Simulation summary

Compound	Symmetry	System	Theory	Volume [Å³ per atom]	experimental value
RbLiAl2Se4 (rubidium lithium aluminum selenide)	Cc	-	HSEsol	27	-
K2BaSiS4	I-42m	-	HSEsol	26	-
LiTiAl2 intermetallic	I4/mmm	-	r²SCAN	16	-
Tl3PbF5 (thallium lead fluoride)	P4/nmm	-	r²SCAN+rVV10	20	-
Cs2AgFeF6 (cesium silver iron fluoride)	P4/mmm	-	r²SCAN+U	18	-
Ti2O3(SO4)	Cccm	-	HSE06	18	-
Ni6AlP2 (nickel aluminum phosphide)	P-62m	-	r²SCAN	11	-
Ba3PdS5 (barium palladium sulfide)	P63/mcm	-	r²SCAN+rVV10	24	-
thortveitite-type thulium disilicate	-	-	GGA-PBE	13	volume 12.69 Å³/atom (293 K, diffraction)
Cs2Pb2O5	C2/m	-	r²SCAN	22	-
PtPd2Cu3Tl2O8	C2/c	-	r²SCAN+rVV10	13	-
Ti2Cl (titanium chloride)	R-3m	-	r²SCAN+rVV10	18	-
Li2SnN2 (lithium tin nitride)	P-3m1	-	r²SCAN	10	-
U5N4S	P63/mmc	-	r²SCAN	16	-
B-vanadium(V) oxide	-	-	r²SCAN+rVV10	10	V2O5 (Pmmn): volume 12.91 Å³/atom (diffraction)
barium disulfide (BaS2)	C2/c	-	GGA-PBE	30	volume 29.04 Å³/atom (diffraction)
BaSrMo2O6 (barium strontium molybdenum oxide)	P4/mmm	-	GGA-PBEsol	13	-
RuFeCaBaO6	R3	-	r²SCAN	12	-
Na2H5B	Pmc21	-	LDA	10	-
Cu3Mn2O5F	Cm	-	r²SCAN+rVV10	11	-
RhPS	Pca21	-	GGA-PBE	15	-
ZrCoGe (zirconium cobalt germanide)	Pnma	-	r²SCAN	16	-
MnSn2F6 (manganese tin fluoride)	P42/m	-	r²SCAN+U	23	-
Ti6RhTe (titanium rhodium telluride)	Pm-3	-	GGA-PBE	17	-
ScSCl	F-43m	non-spin-polarized	r²SCAN+rVV10	24	-
TlHgSi7As	R3m	-	r²SCAN+rVV10	23	-
hexagonal cerium sesquioxide	-	-	r²SCAN	16	Ce2O3 (P321): volume 15.80 Å³/atom (diffraction)
BaSrTaMoO6	F-43m	-	r²SCAN	13	-
Ti2H3	P-4m2	-	GGA-PBE	8	-
HgS	Cmcm	-	r²SCAN+rVV10	26	HgS (F-43m): volume 25.05 Å³/atom (diffraction)
Ti3ZnGa2Al4 intermetallic	Cmmm	-	r²SCAN	15	-
NaOsF6	R-3	-	r²SCAN+rVV10	14	-